Calculated properties

We ran optB88-vdW on PbGa2H2 (P-3m1) and found that its density of states within about 0.2 eV of the Fermi level is 0.168 states/eV per atom.
In experiments on PbSe (Fm-3m), the volume is 28.67 Å³/atom (298 K, diffraction). We ran r²SCAN on rock-salt PbSe and found that its volume is 29.2 Å³ per atom.
When the Tm-Co-Ga compound Tm2Co6Ga3 (R-3c) is calculated with GGA-PBE, the lattice constant a is 7.542 Å and the lattice constant c is 20.06 Å.
In experiments on unstrained SiO2 (amorphous), the band gap is 9.1 eV. When alpha-cristobalite SiO2 (P41212) (+2.25% shear strain between [110] and [001]) is calculated with HSE06@PBE, the theoretical band gap is 7.39 eV.
As measured, unstrained TaAs (tetragonal I4_1md, I41md) has a = 3.433, c = 11.633 Å (80 K, synchrotron powder XRD). We ran GGA-PBEsol on the tantalum arsenide TaAs (I41md) ((001)-plane biaxial strain: -0.5%) and found that its lattice constant a is 3.415 Å, its lattice constant c is 11.67 Å, its density is 12.49 g/cm³, its mean distance to the nearest neighbour is 2.594 Å, its shortest distance from As to its first shell of neighbours is 2.594 Å and its longest distance from As to its first shell of neighbours is 2.600 Å.
When ordered Sc0.5Ga0.5YN2 (P-42m) is calculated with GGA-PBE, the theoretical smallest direct gap is 0.543 eV.
When Mo1 Se2 Te2 Zr1 (P3m1) is calculated with PET-OMat-S (machine-learned potential) (remark: doubtful: it includes the strain energy of another functional's geometry), the formation energy is -0.66 eV per atom.
We ran PET-OMAD-S (machine-learned potential) on TaNbO5 (Pmm2) (-1% uniaxial strain along [001]) and found that its energy relative to the unstrained cell is 1.301 meV/atom and its uniaxial stress, positive in tension is -3.167 GPa.
When the Mo-Ir-Pt compound Mo6IrPt (Pm-3) (+2.25% [110]/[001] shear strain) is calculated with PET-OMat-S (machine-learned potential), the energy relative to the unstrained cell is 1.560 meV/atom and the shear stress is 1.453 GPa.
We ran GGA-PBEsol on the tantalum niobium vanadium nitride TaNbVN3 (P3m1) (external pressure of 2 GPa) and found that its volume is 9.7 Å³ per atom.
We ran optB88-vdW on the scandium tantalum chloride ScTaCl8 (P2) ((001)-plane biaxial strain: -1%) and found that its volume is 25.6 Å³ per atom.
In the lab, Ge1 O2 (P42/mnm) shows a volume of 9.26 Å³/atom (diffraction). We ran PET-MAD-S 1.6 (machine-learned potential) on Ge1 O2 (I-4m2) and found that its volume is 17.0 Å³ per atom.
When alpha-TiAu is calculated with GGA-PBE, the density of states within about 0.2 eV of the Fermi level is 0.537 states/eV per atom.
When Hf1 O6 Si2 (C2) is calculated with PBE0, the theoretical band gap is 7.47 eV.
Measurements on CsBr (Pm-3m) find an electronic permittivity of 2.8 and a refractive index of 1.7 (rounded value). When rock-salt CsBr (Fm-3m) is calculated with GGA-PBE, the mean electronic relative permittivity is 2.501, the long-wavelength refractive index (mean over directions) is 1.581 and the birefringence (extraordinary less ordinary index) is 0.000.
When Mo1 Se1 Te1 (P-6m2) is calculated with LDA (remark: doubtful), the mean electron effective mass is 0.46 electron masses.
When Ge1 N2 O1 Si1 (Cc) (under uniaxial strain of +2% in the [100] direction) is calculated with HSE06@PBE, the theoretical smallest direct gap is 4.994 eV.
We ran GGA-PBEsol on the barium aluminum tin oxide BaAl2SnO6 (I-42m) and found that its density is 6.149 g/cm³, its mean distance to the nearest neighbour is 2.023 Å, its lattice constant a is 5.399 Å, its lattice constant c is 7.522 Å and its mean distance from the Sn site to its 4 nearest neighbours is 2.109 Å.
When C1 Ge1 Si4 (Imm2) is calculated with GGA-PBEsol, the volume is 16.7 Å³ per atom.
When the rubidium silver fluoride RbAgF3 (Pm-3m) (under uniaxial strain of +0.5% in the [111] direction) is calculated with LDA, the lattice constant a is 4.258 Å, the density is 5.384 g/cm³, the mean distance to the nearest neighbour is 2.304 Å, the shortest distance from Rb to its first shell of neighbours is 3.004 Å, the longest distance from Rb to its first shell of neighbours is 3.018 Å and the mean transverse strain is -0.205 %.
When δ-WN (P-6m2) is calculated with PET-OMAD-S (machine-learned potential), the elastic constant C44 is 79.25 GPa, the Poisson's ratio (Hill average) is 0.351, the longitudinal speed of sound in a polycrystal is 5.654 km/s, the transverse speed of sound in a polycrystal is 2.707 km/s and the elastic Debye temperature is 419.1 K.
When GaAl2N3 (P3m1) (+2% uniaxial strain along [0001]) is calculated with PBE+D3 (remark: doubtful), the hole mass (harmonic mean over directions) is 0.562 m_e.
We ran PET-OMAD-S (machine-learned potential) on O3 Si1 Zn1 (Ibam) ((001)-plane biaxial strain: -0.75%) and found that its energy relative to the unstrained cell is 0.310 meV/atom and its mean in-plane stress, positive in tension is -0.245 GPa.
We ran LDA on aleksite (PbBi2S2Te2) and found that its volume is 28.9 Å³ per atom.
We ran GGA-PBEsol on ordered TiSi0.5Ge0.5 (C2/m) ((001)-plane biaxial strain: -1%) and found that its density of states within about 0.2 eV of the Fermi level is 0.588 states/eV per atom, its energy relative to the unstrained cell is 2.815 meV/atom and its mean in-plane stress, positive in tension is -2.538 GPa.
When Be2LaN2Cl (P-6m2) is calculated with GGA-PBEsol (remark: doubtful), the hole mass (harmonic mean over directions) is 1.967 m_e.
When PtPdSn2 (P-3m1) is calculated with PET-OMat-S (machine-learned potential), the bulk modulus is 108 GPa.
When Ru3RhAl4 (P4/mmm) (P4/mmm order with 50% unlike pairs) is calculated with r²SCAN, the energy relative to the Im-3m order is -3.686 meV/atom.
When ordered In0.2Sc0.6Al0.2N (Cm) is calculated with r²SCAN, the formation energy is -1.52 eV per atom.
We ran LDA on ordered GeS0.5Se0.5 (Amm2) (remark: doubtful: it includes the strain energy of another functional's geometry) and found that its formation energy is -0.25 eV per atom.
We ran PET-OMat-S (machine-learned potential) on Bi1 Cd1 Sb1 Sn1 (R3m) and found that its volume is 38.2 Å³ per atom.
When RhCo6 (Cmcm) is calculated with PET-OMat-S (machine-learned potential), the volume is 12.2 Å³ per atom.